Calculated properties

tetragonal CuTi2W [P4/mmm]
functional: r2SCAN meta-GGA
calculated band gap: 0.00 eV

wurtzite MgSe [P6_3mc], +1.5% [1-100] uniaxial strain
functional: HSE06 hybrid DFT
calculated band gap: 3.58 eV
lab value: unstrained MgSe (zincblende, F-43m): band gap = 4.0 eV

rhombohedral BaIKO6Sr [R3]
functional: CAM-B3LYP
calculated band gap: 7.02 eV

tetragonal Cd4HgSeTe4 [I-4], +1.2% [110] uniaxial strain
functional: HSE06 hybrid DFT
calculated band gap: 1.11 eV

cubic AlIrNiTi [F-43m], pressurized to 8 GPa
functional: HSE06 hybrid DFT
calculated band gap: 0.00 eV

tetragonal GaTiZr4 [P4/mmm]
functional: optPBE-vdW
calculated band gap: 0.00 eV

tetragonal GeSi7TaW3 [P4mm]
functional: HSE06 hybrid DFT
calculated band gap: 0.00 eV

Rh2O3(II)-type Al2O3
functional: HSE06 hybrid DFT
calculated band gap: 7.50 eV
lab value: Al2O3 (phase not stated): band gap = 9.0 eV (bulk)

monoclinic As2Ba4BrCl [P2/m]
functional: HSE06 hybrid DFT
calculated band gap: 1.84 eV

tetragonal Ba3O4Pt [I4/mmm]
functional: DFT (PBEsol)
calculated band gap: 1.68 eV

monoclinic NbO4Y [P2/c]
functional: CAM-B3LYP
calculated band gap: 8.19 eV
lab value: NbO4Y (C2/c): band gap = 4.1 eV (powder, absorption edge and luminescence excitation)

orthorhombic CaLaSi2 [Amm2]
functional: DFT-LDA
calculated band gap: 0.00 eV

orthorhombic MgTe [Cmc2_1]
functional: RS-DDH
calculated band gap: 3.69 eV
lab value: MgTe (phase not stated): band gap = 3.5 eV (approximate)

Al5PSb4 [I-4], on the lattice of Ga5PSb4
functional: SCAN
calculated band gap: 1.40 eV

tetragonal MgS2SeZn2 [I-4m2], [110]–[001] shear strain: +1.5%
functional: r2SCAN meta-GGA
calculated band gap: 2.58 eV

monoclinic K2LiNaO4Zn2 [Cm]
functional: HSE06 hybrid DFT
calculated band gap: 3.33 eV

hexagonal BaBiLi [P-6m2]
functional: HSE06@PBE
calculated band gap: 0.92 eV

tetragonal FeLaMnSi2 [I-4m2]
functional: optB86b-vdW
calculated band gap: 0.00 eV

tetragonal CdMgTe2 [P-4m2]
functional: M05
calculated band gap: 3.37 eV

monoclinic AlCaIr2Y [C2]
functional: HSE06 hybrid DFT
calculated band gap: 0.00 eV

rhombohedral Al4As4HgS [R3m]
functional: HSE06 hybrid DFT
calculated band gap: 2.02 eV

B-Ta2O5 [C2/c], at 6 GPa
functional: HSE06 hybrid DFT
calculated band gap: 4.87 eV
lab value: Ta2O5 (phase not stated) at ambient pressure: band gap = 4.0 eV (approximate)

monoclinic La2S3 [C2/c]
functional: HISS+SOC
calculated band gap: 3.30 eV
lab value: La2S3 (phase not stated): band gap = 2.7 eV

tetragonal AgAlIn4Se8 [P-42m]
functional: optB86b-vdW
calculated band gap: 0.34 eV